{"compound": "TiSTe", "space_group": "P2/m", "method": "rVV10", "bulk modulus [GPa]": 36}
{"compound": "ZrPdCuIn", "space_group": "P4̄3m", "method": "mBEEF", "remark": "doubtful: it includes the strain energy of another functional's geometry", "formation energy [eV/atom]": -0.59}
{"compound": "Os8Al", "space_group": "I4/mmm", "system": "on the lattice of Fe8Al", "method": "r²SCAN-L", "density of states within about 0.2 eV of the Fermi level [states/eV per atom]": 0.886}
{"compound": "BiSe2", "space_group": "Ibam", "method": "r²SCAN+rVV10", "density of states within about 0.4 eV of the Fermi level [states/eV per atom]": 0.235}
{"compound": "C₂H₆O₆", "space_group": "P2₁/c", "experiment": "volume = 8.77 Å³/atom (diffraction)", "method": "r²SCAN+D3(BJ)-ATM", "volume [Å³/atom]": 8.1}
{"compound": "FeCo₄Pt", "space_group": "P6/mmm", "method": "PBEsol", "elastic constant C13 [GPa]": 130.9, "elastic constant C33 [GPa]": 414.2, "elastic constant C44 [GPa]": 51.86, "largest spin moment on one atom [μB]": 2.676, "Poisson's ratio (Hill average)": 0.329, "longitudinal speed of sound in a polycrystal [km/s]": 5.500}
{"compound": "KVCl6", "space_group": "F-43m", "system": "-2% uniaxial strain along [111]", "method": "rSCAN", "computed smallest direct gap [eV]": 1.042}
{"compound": "BeCu₂ZrS₄", "space_group": "P1", "method": "r²SCAN", "volume [Å³/atom]": 17.6}
{"compound": "BaCu₄Sb₂", "space_group": "R3̄m", "method": "r²SCAN", "volume [Å³/atom]": 20.6}
{"compound": "Sn₂Pb₉Si₅", "space_group": "R3m", "method": "PBEsol", "volume [Å³/atom]": 27.3}
{"compound": "Ba₂CaTaO₆", "space_group": "C2/m", "method": "MACE-MPA-0 (machine-learned potential)", "remark": "without LO-TO splitting", "highest zone-center phonon frequency [cm-1]": 713}
{"compound": "Ce₂FeGe₄", "space_group": "Amm2", "system": "uniaxial strain ε = -1% along [100]", "method": "PBEsol", "lattice constant a [Å]": 4.078, "lattice constant b [Å]": 4.168, "lattice constant c [Å]": 15.94, "density [g/cm³]": 7.683, "mean distance to the nearest neighbour [Å]": 2.559, "shortest distance from Fe to its first shell of neighbours [Å]": 2.302}
{"compound": "R-13 (CClF₃)", "space_group": "Cmc2₁", "system": "at 4.5 gigapascals", "method": "HSE06+D3", "volume [Å³/atom]": 12.9}
{"compound": "RhCo6", "space_group": "C2/m", "method": "PBEsol", "formation energy [eV/atom]": 0.05}
{"compound": "K₂TaNbO₆", "space_group": "Fm3̄m", "method": "MACE-MPA-0 (machine-learned potential)", "formation energy [eV/atom]": -2.71}
{"compound": "CdRhH₆", "space_group": "R3̄", "method": "vdW-DF-C09", "volume [Å³/atom]": 8.0}
{"compound": "niobium gallium carbide MAX phase", "system": "uniaxially strained by +1% along [0001], zero transverse strain", "method": "HISS+SOC", "computed band gap [eV]": 0.00}
{"compound": "CuSiPS", "space_group": "R3m", "method": "PBEsol", "remark": "doubtful: the gap is so narrow that the bands may be crossed or inverted", "computed band gap [eV]": 0.09}
{"compound": "Ta3NbO6", "space_group": "P-1", "system": "+1.2% uniaxial strain along [100]", "method": "PBEsol", "computed band gap [eV]": 0.42}
{"compound": "Mn₂V₃Pt₂Ni₃", "space_group": "P4/mmm", "method": "AM05", "remark": "doubtful: it includes the strain energy of another functional's geometry", "formation energy [eV/atom]": -0.19}
{"compound": "SrNiSb2O6", "space_group": "R3", "system": "on the lattice of SrPdSb2O6", "method": "PBEsol", "mean distance to the nearest neighbour [Å]": 2.126, "mean distance from the Ni site to its 6 nearest neighbours [Å]": 2.275}
{"compound": "KAlTe₂", "space_group": "Cccm", "method": "HSE06", "volume [Å³/atom]": 36.9}
{"compound": "antimony(III,V) oxide (SbO₂)", "space_group": "C2/c", "system": "cell parameters taken from BiO₂", "experiment": "unstrained SbO2 (Pna21): band gap = 3.26 eV (powder, UV-vis absorption at room temperature)", "method": "PBEsol+D3", "computed smallest direct gap [eV]": 1.539}
{"compound": "Ni₅Si", "space_group": "C2/m", "method": "SevenNet-l3i5 (machine-learned potential)", "shear modulus (Hill average) [GPa]": 59.67, "Young's modulus (Hill average) [GPa]": 163.8, "Poisson's ratio (Hill average)": 0.372, "longitudinal speed of sound in a polycrystal [km/s]": 5.954, "transverse speed of sound in a polycrystal [km/s]": 2.684, "elastic Debye temperature [K]": 408.4}
{"compound": "C₂₀H₁₀Br₈O₄", "space_group": "P1̄", "method": "SevenNet-l3i5+D3(BJ) (machine-learned potential)", "remark": "doubtful: it relaxed to a cell whose proportions differ from the given one's by over 8%", "volume [Å³/atom]": 14.5}
{"compound": "Rb₂K₂Zn₂SiGe", "space_group": "Cm", "method": "r²SCAN", "volume [Å³/atom]": 32.7}
{"compound": "HfZrSe₂Te₂", "space_group": "P3̄m1", "method": "r²SCAN+D3(BJ)", "volume [Å³/atom]": 28.1}
{"compound": "Ba₂PbWO₆", "space_group": "C2/m", "method": "optB88-vdW", "shear modulus (Hill average) [GPa]": 27.27, "Young's modulus (Hill average) [GPa]": 75.45, "Poisson's ratio (Hill average)": 0.384, "longitudinal speed of sound in a polycrystal [km/s]": 4.344, "transverse speed of sound in a polycrystal [km/s]": 1.887}
{"compound": "Ti₃TaSn₂", "space_group": "P3̄m1", "method": "revTPSS", "density of states within about 0.2 eV of the Fermi level [states/eV per atom]": 0.746}
{"compound": "Na3Ga3Se4Te2", "system": "sheet", "method": "PBEsol", "remark": "doubtful", "work function [eV]": 5.15}
{"compound": "ε-indium(II) selenide", "experiment": "band gap = 1.31 eV (4 K, near-band-edge photoluminescence peak)", "method": "HSE06+D3(BJ)", "computed smallest direct gap [eV]": 1.177}
{"compound": "Nb₄MoSi₃C₈", "space_group": "P3m1", "system": "(0001) plane strained biaxially by +0.8%", "method": "r²SCAN", "strain normal to the (0001) plane [%]": -0.523}